Computed values

- Au₇In₃ [C2]: PET-OMat-S (machine-learned potential) bulk modulus 85 GPa
- Zn2GeSiN4 [Pc]: PET-MAD-S 1.6 (machine-learned potential) shear modulus (Hill average) 112.2 GPa, Young's modulus (Hill average) 281.3 GPa
- HfIr₂NiSi₄ [Pm]: DFT (r2SCAN) volume 15.0 Å³ per atom
- KO3Br [R3m]: PBE0@PBE calculated smallest direct gap 6.287 eV
- MgZnO₂ [R3̄m], (0001) biaxial strain, ε_∥ = +2.25%, ε_⊥ = 0: rigid-ion Morse (force field) energy relative to the unstrained cell 11.89 meV/atom, mean in-plane stress, positive in tension 8.629 GPa
- ZrOSe [F-43m], on the lattice of ZrOS: GW (G0W0@PBE) calculated smallest direct gap 1.828 eV
- MoOs2Al [Fm-3m], on the lattice of MoFe2Al: DFT-PBE density of states within about 0.2 eV of the Fermi level 0.417 states/eV per atom, mean Fermi velocity 4.702 10⁵ m/s
- full-Heusler NbFe2Al [Fm-3m], +1.5% biaxial strain in the (001) plane: GW (G0W0@PBE) calculated band gap 0.00 eV
- Hf₂Nb₂CN₃ [R3̄m]: PET-MAD-S 1.6 (machine-learned potential) elastic constant C44 166.9 GPa, Poisson's ratio (Hill average) 0.267, longitudinal speed of sound in a polycrystal 6.196 km/s, transverse speed of sound in a polycrystal 3.495 km/s, elastic Debye temperature 513.4 K
- Ag₂TeO₃ [Pma2]: r2SCAN+D3(BJ) volume 14.6 Å³ per atom; vs observed: Ag2TeO3 (P21/c): volume = 15.13 Å³/atom (diffraction)
- MgPbO3 [Pnma], at 5 GPa: PET-OMAD-S+D3(BJ) (machine-learned potential) volume 11.6 Å³ per atom
- Ba₂ZrTiO₆ [Pmm2]: DFT (LDA) (remark: doubtful: it includes the strain energy of another functional's geometry) formation energy -3.57 eV per atom
- NbWMo₂ [P2/m], -1% biaxial strain parallel to (001): revTPSS density of states within about 0.2 eV of the Fermi level 0.457 states/eV per atom, mean Fermi velocity 7.438 10⁵ m/s, energy relative to the unstrained cell 4.509 meV/atom, mean in-plane stress, positive in tension -4.368 GPa
- HfZrS₄ [P3̄m1]: PBE+D3(BJ) calculated smallest direct gap 1.430 eV
- RbCdCoF₅ [Imma]: PBE+U formation energy -2.48 eV per atom
- WMoTeSe₃ [P1], under uniaxial strain of +2% in the [001] direction, other dimensions fixed: HSE06@PBE calculated band gap 1.22 eV
- MgCdZn₂O₄ [P4mm], in the MgCdSn₂O₄ lattice: r2SCAN+rVV10 density of states within about 0.2 eV of the Fermi level 0.079 states/eV per atom
- HfZrMo₂N₄ [P6̄m2], +1% biaxial strain parallel to (0001): DFT-PBE density of states within about 0.4 eV of the Fermi level 0.309 states/eV per atom, energy relative to the unstrained cell 3.712 meV/atom, mean in-plane stress, positive in tension 5.492 GPa
- Mg₂CdZnSe₄ [Pm], ε_[100] = +2%, uniaxial: PBE0@PBE calculated band gap 3.02 eV
- SiC [C2]: DFT (r2SCAN) shortest distance from Si to another atom 1.853 Å
- TaAl [P4/mmm]: DFT-PBE (remark: doubtful: it includes the strain energy of another functional's geometry) formation energy -0.22 eV per atom; vs observed: TaAl (phase not stated): formation enthalpy = -19.2 kcal/mol (298 K)
- Fe₂MnAlO₆ [P4/mmm], at 8 gigapascals: DFT-PBEsol magnetic moment 1.14 μB per atom
- Si₃Sn [P4̄m2], +0.8% biaxial strain parallel to (001): GFN1-xTB (tight binding) volume 24.3 Å³ per atom
- Na2H2OS [Pm], +0.8% uniaxial strain along [001]: DFT-PBEsol volume 13.9 Å³ per atom
- YSiGeNbO₈ [I4̄m2]: DFT (LDA) hole mass (harmonic mean over directions) 2.833 m_e, shear modulus (Hill average) 92.50 GPa, Young's modulus (Hill average) 243.1 GPa, elastic constant C11 397.5 GPa, elastic constant C12 76.92 GPa
- MgAl2SnO6 [P-3m1], -2% biaxial strain in the (0001) plane: PBE+D3(BJ) lattice constant a 3.038 Å, lattice constant c 13.89 Å, density 4.381 g/cm³, mean distance to the nearest neighbour 1.877 Å, shortest distance from Mg to its first shell of neighbours 2.078 Å, longest distance from Mg to its first shell of neighbours 2.078 Å
- ThZn₂ [P6/mmm], +3.6% shear, axes [11̄00] and [112̄0]: DFT-PBEsol (remark: without LO-TO splitting) highest zone-center phonon 206 cm⁻¹
- SiO₂ [P6₂22]: DFT (r2SCAN) volume 13.7 Å³ per atom; vs observed: volume = 13.23 Å³/atom (diffraction)
- Ag₃Cu₃SnSb [Pmm2], -1% biaxial strain parallel to (001): DFT-PBEsol longest distance from Ag to its first shell of neighbours 3.110 Å, strain normal to the (001) plane 1.294 %
- MgCd₂Zn₃O₆ [P3m1], -1% biaxial strain parallel to (0001): DFT (LDA) volume 12.4 Å³ per atom
- Zr2N2S [P-3m1], +2.4% biaxial strain in the (11-20) plane: PET-OMat-S+D3(BJ) (machine-learned potential) volume 14.7 Å³ per atom; vs observed: unstrained Zr2N2S (P-3m1): volume = 14.43 Å³/atom (diffraction)
- InAlNSb [Pmm2]: RPBE density of states within about 0.2 eV of the Fermi level 0.324 states/eV per atom, mean Fermi velocity 7.111 10⁵ m/s